r2SCAN+rVV10 run on Sc2BiTe (P-6m2, no. 187) finished: formation energy = -1.13 eV atom⁻¹
phonons alone in r2SCAN, at 300 K run on Mg2Ni3Ge (R-3m, no. 166), spin-orbit: if heavy finished: r2SCAN electron-phonon resistivity at 300 K, SOC-corrected where applicable = 11.13 μΩ cm, r2SCAN electron mean free path at 300 K, including any spin-orbit correction = 15.1 nm
r2SCANh run on Bi2Ti2O7 (bismuth pyrotitanate) (P41212, no. 92) finished: calculated Eg^dir = 3.72 eV, calculated electronic band gap Eg with SOC included = 3.36 eV, D_calc = 7.40 g cm⁻³, decomposition energy (negative if stable) = 36 meV per atom [expt.: Bi2Ti2O7 (Fd-3m): band gap = 2.9 eV (powder); Bi2Ti2O7 (pyrochlore, Fd-3m): band gap = 2.8 eV (approximate)]
B3LYP run on ordered BaZr0.5Ti0.5O3 (Fm-3m, no. 225) finished: V/N = 14.0 A^3/atom
r2SCAN+U run on RhVO4 (I41md) finished: high-frequency dielectric constant = 15.76, lowest optical phonon frequency = -134 cm-1, highest Γ-point phonon frequency including LO–TO splitting = 805 cm-1, maximum refractive index n over all polarization directions = 4.12, largest principal value of Z*(V) = 8.73 e
Boltzmann equation in r2SCAN run on LiMg2AlS4 (I-4), temperature: 300 finished: average lattice thermal conductivity at 300 K (r2SCAN) = 18.1 W m⁻¹ K⁻¹, lattice thermal conductivity along the least conductive direction at 300 K (BTE, r2SCAN) = 16.12 W m⁻¹ K⁻¹, r2SCAN Boltzmann-transport lattice thermal conductivity anisotropy (highest/lowest direction) at 300 K = 1.18, mean ratio of phonon line width to phonon frequency at 300 K (DFT-BTE, r2SCAN) = 0.72 %, wave-like tunneling fraction of the lattice thermal conductivity at 300 K from the Boltzmann transport equation with r2SCAN = 0.66 %
r2SCAN run on Ca2Si5N8 (Cc, no. 9) finished: r2SCAN-BTE κl ∥ a at 300 K = 7.00 W m⁻¹ K⁻¹, b-axis lattice thermal conductivity at 300 K from the Boltzmann transport equation with r2SCAN = 4.45 W m⁻¹ K⁻¹, r2SCAN BTE lattice thermal conductivity along c at 300 K = 7.51 W m⁻¹ K⁻¹, thermal-conductivity-weighted median phonon mean free path at 300 K from r2SCAN BTE calculations = 69.1 nm, isotopically pure average lattice thermal conductivity at 300 K (r2SCAN, BTE) = 6.30 W m⁻¹ K⁻¹, τ_4ph⁻¹/τ_tot⁻¹ for heat-carrying modes (r2SCAN-BTE, T = 300 K) = 8.2 %
r2SCAN run on CaBiTe4 (P-3m1, no. 164) finished: V/N = 34.9 A^3/atom
anisotropic Eliashberg theory in r2SCAN run on PdAl2 (Fm-3m, no. 225), spin-orbit: if heavy finished: anisotropic Eliashberg Tc with the r2SCAN functional (incl. SOC correction, if any) = 0.4 K
r2SCAN run on Zr4WGe3 (P-31m), (2-1-12) surface finished: specific surface energy = 1.96 J m-2
r2SCAN+U run on Ca3YbVO5 (Cm, no. 8) finished: net spin moment = 0.00 Bohr magnetons per atom
r2SCAN run on BaHfN2 (P4/nmm, no. 129) finished: elastic shear modulus = 45 GPa, modulus of elasticity in tension = 119 GPa
r2SCAN run on Y3NiRh2 (Cmcm), (041) surface, no spin finished: work function Φ = 3.08 eV
r2SCAN run on ordered AuCd0.75Zn0.25 (P4/mmm, no. 123) finished: D_calc = 13.71 g cm⁻³, decomposition energy (negative if stable) = 5 meV per atom, cohesive energy of the solid = 2.51 eV atom⁻¹, DOS at EF = 0.23 per eV per atom
r2SCAN run on CrSi2-type tantalum digermanide finished: bulk modulus B = 163 GPa
r2SCAN run on ZrCr2 (I41/amd), (110) surface finished: specific surface energy = 2.05 J m-2
a fit to the RPA's screening (on r2SCAN's bands) run on CsSc2TaO6 (R-3) finished: screening wavenumber = 1.28 Å⁻¹
the Boltzmann equation for a metal (on r2SCAN's electron-phonon coupling, with PBEsol's spin-orbit correction) run on ThB2C (Cmmm, no. 65), spin-orbit: if heavy finished: r2SCAN electron-phonon resistivity at 300 K, SOC-corrected where applicable = 14.05 μΩ cm, ρph(300 K) along the best-conducting direction (r2SCAN, SOC-corrected where applicable) = 10.11 μΩ cm, resistivity anisotropy ρ_max/ρ_min (r2SCAN, with any spin-orbit correction) = 1.97, r2SCAN electron mean free path at 300 K, including any spin-orbit correction = 10.0 nm, electron mean free time in the Drude model at 300 K = 11.6 fs, r2SCAN resistivity of a square wire of width 8 nm at 300 K, including any spin-orbit correction = 18.9 μΩ cm
phonons alone in r2SCAN, at 300 K run on GaAl4B6 (R-3m, no. 166), spin-orbit: if heavy finished: r2SCAN electron-phonon resistivity at 300 K, SOC-corrected where applicable = 7.71 μΩ cm, r2SCAN electron mean free path at 300 K, including any spin-orbit correction = 13.5 nm
an independent-particle absorption spectrum (r2SCAN+rVV10, shifted to HSE06's gap) run on Ga8Sn3Te17 (Pm, no. 6) finished: long-wavelength birefringence in the independent-particle approximation = 0.535, difference in optical absorption threshold between polarizations = 0.36 eV, long-wavelength refractive index (IPA) = 3.60, IPA optical dielectric constant = 12.94, maximum theoretical power conversion efficiency (PCE) of a solar absorber layer 50 nm thick = 9.6 %, calculated absorption onset relative to the band gap = 0.38 eV
r2SCAN run on ZrGeSi (Cmcm, no. 63) finished: net spin moment = 0.00 Bohr magnetons per atom
r2SCAN+U run on Ba2Gd2Cu2Ti2O11 (Pmc21, no. 26) finished: D_calc = 6.84 g cm⁻³, decomposition energy (negative if stable) = -1 meV per atom
r2SCAN run on NaZnSb (sodium zinc antimonide) (P4/nmm, no. 129) finished: V/N = 24.2 A^3/atom [expt.: volume = 24.61 Å³/atom (diffraction)]
Meep, on r2SCAN with the gap of HSE06 run on DySb3Se6 (P21/m, no. 11) finished: wire-grid polarisation extinction ratio for 365 nm light = 43.4 dB, wire-grid transmittance T at λ = 365 nm = 62 %